Simulation summary

Q: What does DFT (r2SCAN) give for Ca2Co2Cl [P63/mmc]?
A: The volume is 21.1 Å^3/atom.

Q: What does r2SCAN+D4 give for Zr2PTe2 [R-3m]?
A: The volume is 25.4 Å^3/atom.

Q: What does DFT-PBEsol give for Ca7Mg(O2)8 [P1]?
A: The volume is 11.9 Å^3/atom.

Task: estimate the DFT-PBEsol result for shandite-type Ni3In2Se2.
Answer: volume 16.6 Å^3/atom

Q: What does DFT (r2SCAN) give for Tl2BaO2 [R-3m]?
A: The volume is 23.1 Å^3/atom.

Experiment gives CoIn3 (P42/mnm) a volume of 20.70 Å³/atom (diffraction).
Q: What does r2SCAN+rVV10 give for CoIn3 [P42/mnm]?
A: The volume is 20.2 Å^3/atom.

Q: What does DFT (r2SCAN) give for SrLaGa4 [P6/mmm]?
A: The volume is 24.8 Å^3/atom.

Q: What does DFT (r2SCAN) give for Nb3GaN [Cmcm]?
A: The volume is 14.5 Å^3/atom.

Experiment gives CaZrO3 (Pnma) a volume of 12.87 Å³/atom (diffraction).
Q: What does DFT (r2SCAN) give for orthorhombic CaZrO3?
A: The volume is 12.9 Å^3/atom.

Task: estimate the r2SCAN+rVV10 result for Y2CuSi [Amm2].
Answer: volume 22.0 Å^3/atom

Task: estimate the r2SCAN+rVV10 result for Rb2GeTe5 [I4/mcm].
Answer: volume 35.8 Å^3/atom

Experimentally, SrGeO3 (C2/c) has a volume of 15.91 Å³/atom (293 K, diffraction).
Q: What does r2SCAN0 give for pseudowollastonite-type SrGeO3 [C2/c]?
A: The volume is 15.8 Å^3/atom.

Experimentally, K2TeO4 (Pnma) has a volume of 18.52 Å³/atom (diffraction).
Q: What does DFT (r2SCAN) give for K2TeO4 [I4/mmm] (non-spin-polarized)?
A: The volume is 14.9 Å^3/atom.

Q: What does DFT (r2SCAN) give for NaMo3S3 [P63/m]?
A: The volume is 19.5 Å^3/atom.

When Bi2TeSe2 (R-3m) is measured, the volume is 29.43 Å³/atom (diffraction).
Task: estimate the r2SCAN+rVV10 result for tetradymite-type Bi2TeSe2.
Answer: volume 30.9 Å^3/atom

Task: estimate the r2SCAN+rVV10 result for MnGeI4 [C2/m].
Answer: volume 34.5 Å^3/atom